## ZnTaPt2 (space group Pmm2)
r2SCAN-L results
atomic volume: 15.8 Å3/atom

## RuAgZnSn (space group F-43m)
HSEsol results
atomic volume: 15.8 Å3/atom

## In2Al5As4Bi3 (space group R3m), +1.6% uniaxial strain along [1-100]
r2SCAN+SOC results
atomic volume: 28.5 Å3/atom

## Ga5PAs2Sb2 (space group Imm2)
PET-OMat-S (machine-learned potential) results
atomic volume: 25.6 Å3/atom

## Ga4NP2As (space group Pmm2)
HISS+SOC results
atomic volume: 18.0 Å3/atom

## AlB2N3 (space group Imm2)
PBEsol results
atomic volume: 7.2 Å3/atom

## orthorhombic tungsten phosphide, +4.5% biaxial strain in the (001) plane
HSE06 results
atomic volume: 15.1 Å3/atom
measured: unstrained WP (Pnma): volume 14.39 Å³/atom (diffraction)

## HgS (space group C2)
HSE06+D3(BJ) results
atomic volume: 23.0 Å3/atom
measured: HgS (F-43m): volume 25.05 Å³/atom (diffraction)